First-principles data

La3RuSn in Pm-3m was studied in HSE06, where its volume equals 32.0 A^3/atom. Within r²SCAN, Cr3 Si1 in Fm3̄m, No. 225 (remark: doubtful) is found to have a volume of 12.1 A^3/atom. Measurements on Cr3 Si1 (Pm-3n) find a volume of 11.81 Å³/atom (diffraction). Within PBEsol, Ba1 O3 Ti1 in I4/m, No. 87 is found to have a volume of 14.9 A^3/atom. Measurements on Ba1 O3 Ti1 (R3m) find a volume of 12.84 Å³/atom (diffraction). Within r2SCAN+D3(BJ), C₁₆H₁₁N₃ in P1̄, No. 2 (at 4 GPa) (remark: doubtful: the cell isn't fully relaxed) is found to have a volume of 8.0 A^3/atom. Experiment gives C16H11N3 (P-1) at ambient pressure a volume of 9.89 Å³/atom (293 K, diffraction). Ga1 Ge1 Y1 in P6₃/mmc, No. 194 was studied in PET-OMAD-S (machine-learned potential), where its volume equals 20.2 A^3/atom. Within r²SCAN, Ge4 Ir1 in P3₁21, No. 152 (-1% uniaxial strain along [11-20]) is found to have a volume of 17.4 A^3/atom. PbGeAs2 in I-42d was studied in r²SCAN, where its volume equals 26.5 A^3/atom. Within MACE-MPA-0 (machine-learned potential), Ge2 Mn1 Ni1 Sr1 in I4̄m2, No. 119 is found to have a volume of 18.7 A^3/atom.